Calculated properties

With MACE-MPA-0+D3(BJ) (machine-learned potential), we obtain for trigonal Zn6S3SeTe2 in P3m1 an atomic volume of 23 Å^3/atom. In the lab, AgI (P6mm) shows a volume of 34.45 Å³/atom (diffraction). With PBE+D3, we obtain for NaCl-type silver iodide an atomic volume of 28 Å^3/atom. In the lab, LaP (Fm-3m) shows a volume of 27.18 Å³/atom (diffraction). With PBE+D4, we obtain for NaCl-type lanthanum phosphide an atomic volume of 27 Å^3/atom. Calculations on hexagonal ordered Si0.5Ge0.5 in P-6m2 ([11-20] axis strained uniaxially by -1.6%) with GFN1-xTB (tight binding) yield an atomic volume of 23 Å^3/atom. With SevenNet-l3i5 (machine-learned potential), we obtain for monoclinic Sc2GeSiO7 in Cm an atomic volume of 12 Å^3/atom. In experiments on unstrained V5O9 (P-1), the volume is 9.99 Å³/atom (diffraction). Calculations on Magnéli phase V5O9 in P-1 (+2.4% biaxial strain in the (001) plane) with PET-OMat-S (machine-learned potential) yield an atomic volume of 11 Å^3/atom. Calculations on monoclinic ordered Ba0.5Sr0.5TiO3 in Pm ([100] axis strained uniaxially by +1.5%) with DFT (PBE) yield an atomic volume of 13 Å^3/atom. Experiment gives CdS (F-43m) a volume of 24.81 Å³/atom (diffraction). With PW91, we obtain for hexagonal cadmium sulfide (CdS) in P63mc an atomic volume of 26 Å^3/atom. In the lab, TiSi2 (Fddd) shows a volume of 14.14 Å³/atom (diffraction). With PET-OMat-S (machine-learned potential), we obtain for C54-titanium disilicide an atomic volume of 14 Å^3/atom. Calculations on KLaHf2O6 in Amm2 with MACE-MPA-0 (machine-learned potential) yield an atomic volume of 14 Å^3/atom. Calculations on orthorhombic ordered PbS0.25Se0.25Te0.5 in Fmmm with PET-OMat-S (machine-learned potential) yield an atomic volume of 32 Å^3/atom. Calculations on NbW3 in Cmmm (+3% biaxial strain in the (001) plane) with PW91 yield an atomic volume of 17 Å^3/atom.